Computed values

cubic ScN, +2% [001] uniaxial strain by MACE-MPA-0+D3(BJ) (machine-learned potential) => atomic volume 11 Å³/atom [measured: unstrained ScN (Fm-3m): volume = 10.94 Å³/atom (diffraction)]
C15 Laves phase Pd2Ba (Fd-3m, cubic) by PET-OMat-S (machine-learned potential) => atomic volume 22 Å³/atom
ordered In0.5Ga0.5As (P3m1, trigonal) by PET-OMat-S (machine-learned potential) => atomic volume 27 Å³/atom
4H-ZnS, initialized in form 2 of P63mc by Stillinger-Weber (force field) => atomic volume 20 Å³/atom [measured: volume = 19.81 Å³/atom (4-layer polytype, diffraction)]
wurtzite InP (P63mc), +4.5% uniaxial strain along [0001] by GFN1-xTB (tight binding) => atomic volume 27 Å³/atom [measured: unstrained InP (F-43m): volume = 25.03 Å³/atom (diffraction)]
ZrPtS4 (P2/m), -2% biaxial strain in the (100) plane by rev-vdW-DF2 => atomic volume 20 Å³/atom
Y2LiNaS4 (P1, triclinic), atomic ordering with Cm symmetry by DFT (PBEsol) (remark: doubtful: it relaxed to a cell whose proportions differ from the given one's by over 8%) => atomic volume 21 Å³/atom
Pb3S2Se (I4/mmm, tetragonal), ε_biax = +1% in the (001) plane by DFT (PBEsol) => atomic volume 27 Å³/atom
ordered HgS0.5Se0.5 (P3m1, trigonal), ε_biax = +3% in the (0001) plane by DFT (PBEsol) => atomic volume 28 Å³/atom
Bi2CTe (Cm, monoclinic) by SevenNet-l3i5 (machine-learned potential) => atomic volume 25 Å³/atom
CoSb3 skutterudite by PET-MAD-S 1.6 (machine-learned potential) => atomic volume 23 Å³/atom [measured: volume = 23.05 Å³/atom (diffraction)]
Sn2MnZr (Pmm2, orthorhombic), alternating spin-up and spin-down (100) planes by DFT (PBE) => atomic volume 22 Å³/atom
CaF2 (Fm-3m), -3% biaxial strain in the (001) plane by PET-OMat-S (machine-learned potential) => atomic volume 13 Å³/atom [measured: unstrained CaF2 (Fm-3m): volume = 13.59 Å³/atom (diffraction)]
TiP-type ZrAs by DFT (PBEsol) => atomic volume 20 Å³/atom [measured: volume = 20.16 Å³/atom (diffraction)]
Bi2Ti2Sr2OF2 (I4/mmm, tetragonal) by SevenNet-0 (machine-learned potential) => atomic volume 21 Å³/atom
Cr2GaC MAX phase (P63/mmc) by DFT (PBEsol) => atomic volume 11 Å³/atom
In2Ga3SbAs4 (R3m) by SevenNet-l3i5+D3(BJ) (machine-learned potential) => atomic volume 26 Å³/atom
AlNiLa2O6 (R-3, rhombohedral) by PET-OMat-S (machine-learned potential) => atomic volume 12 Å³/atom
BiTlTe2 (R-3m, rhombohedral) by WC => atomic volume 34 Å³/atom
MnCoSr2O5 (P4/mmm, tetragonal), +1.2% [001] uniaxial strain by DFT (PBE) => atomic volume 13 Å³/atom
In3CoLu8 (P63mc, hexagonal) by DFT (PBE) => atomic volume 26 Å³/atom
ordered In0.5Ga0.5Sb (P3m1, trigonal), ε_biax = -1% in the (0001) plane by DFT (PBEsol) => atomic volume 31 Å³/atom
B20 CoSi (P213) by GFN1-xTB (tight binding) => atomic volume 11 Å³/atom
GaPb3 (P63/mmc) by DFT (PBE) => atomic volume 29 Å³/atom
Sn2PbCaO6 (Amm2, orthorhombic), 8 GPa by SevenNet-l3i5 (machine-learned potential) => atomic volume 13 Å³/atom
ordered Si0.375Ge0.625 (P-43m, cubic) by DFT (PBE) => atomic volume 22 Å³/atom
CrWNb2N4 (Amm2, orthorhombic) by DFT (PBEsol) => atomic volume 10 Å³/atom
GaCuS2 (Pmm2, orthorhombic) by SevenNet-0+D3(BJ) (machine-learned potential) => atomic volume 18 Å³/atom [measured: GaCuS2 (I-42d): volume = 18.72 Å³/atom (diffraction)]
alpha-AuO2F6, 2 GPa by rev-vdW-DF2 => atomic volume 12 Å³/atom [measured: AuO2F6 (P-1) at ambient pressure: volume = 13.06 Å³/atom (diffraction)]
Ni3Co3RuFe (P-4m2, tetragonal), -1% [100] uniaxial strain by MACE-MPA-0 (machine-learned potential) => atomic volume 11 Å³/atom
simple cubic Bi (Pm-3m, cubic) by r2SCAN meta-GGA => atomic volume 35 Å³/atom [measured: Bi (R-3m): volume = 35.39 Å³/atom (diffraction)]
TiNbS4 (R-3m) by PET-OMat-S (machine-learned potential) => atomic volume 17 Å³/atom